Simulation summary

DFT-PBEsol predicts that tetragonal Al4Fe5V (P4/mmm, tetragonal) has a volume of 11.4 Å³ per atom.
DFT-PBEsol gives trigonal In2V3TiGe2 (P3m1, trigonal) a volume of 17.3 Å³ per atom.
PET-OMat-S (machine-learned potential) predicts that HfCoGa2 (Cmcm) has a volume of 15.3 Å³ per atom. As measured, HfCoGa2 (I4mm) has a volume of 15.17 Å³/atom (diffraction).
DFT-PBEsol predicts that cubic Cu4HF3 (Pm-3m, cubic) has a volume of 10.6 Å³ per atom.
EAM (force field) gives tetragonal Pd5Pt3 (I-4m2, tetragonal) a volume of 14.7 Å³ per atom.
DFT-r2SCAN predicts that orthorhombic PbIr (Cmcm, orthorhombic) has a volume of 21.0 Å³ per atom. Experiment gives PbIr (P63/mmc) a volume of 19.21 Å³/atom (diffraction).
PET-OMat-S (machine-learned potential) gives La2PAs (P4/mmm) a volume of 28.7 Å³ per atom.
rVV10 gives β-SnSe a volume of 28.2 Å³ per atom. In experiments on SnSe (Fm-3m), the volume is 27.27 Å³/atom (diffraction).
GFN1-xTB (tight binding) predicts that orthorhombic RuCo3Ni2Si4 (Fmm2, orthorhombic) has a volume of 12.9 Å³ per atom.
HSEsol gives tetragonal Al3Co4Ge (P4/mmm, tetragonal) (P = 10 GPa) a volume of 10.6 Å³ per atom.
r2SCAN+D3(BJ) predicts that trigonal Nb2SSeTe2 (P3m1, trigonal) has a volume of 23.8 Å³ per atom.
DFT-HSE06 gives cubic AlCuAgLu (F-43m, cubic) a volume of 17.8 Å³ per atom.
DFT-r2SCAN predicts that rhombohedral In7P2As4Sb (R3m, rhombohedral) (P = 4 GPa) has a volume of 26.9 Å³ per atom.
DFT-PBEsol predicts that tetragonal ZnMg2BN3 (I4/mmm, tetragonal) has a volume of 10.5 Å³ per atom.
DFT-r2SCAN gives trigonal ZrNa2F6 (P-31m, trigonal) a volume of 13.9 Å³ per atom. Experiment gives ZrNa2F6 (P21/c) a volume of 13.34 Å³/atom (diffraction).
r2SCAN-L predicts that cubic CuNi (Pm-3m, cubic) has a volume of 11.2 Å³ per atom.